Task: estimate the DFT-PBE result for C15 ZrMo₂.
Answer: second-order elastic constant C33 255 GPa, second-order elastic constant C44 63.9 GPa and second-order elastic constant C66 63.9 GPa

Task: estimate the optB88-vdW result for chalcopyrite ZnGeAs₂.
Answer: bulk modulus K 60 GPa

Experimentally, TlInTe2 (I4/mcm) has a volume of 32.28 Å³/atom (diffraction).
Task: estimate the DFT-PBEsol result for TlSe-type TlInTe₂.
Answer: mean atomic volume 31 Å3/atom

Measurements on ZnSe (F-43m) find a zone-centre LO phonon of 250 cm⁻¹ (300 K, Raman).
Task: estimate the revPBE result for the zinc selenide ZnSe.
Answer: top Γ-point phonon frequency ν_max with the long-range dipole-dipole (LO-TO) correction 230 cm-1 and ω_LO(q → 0) 230 cm-1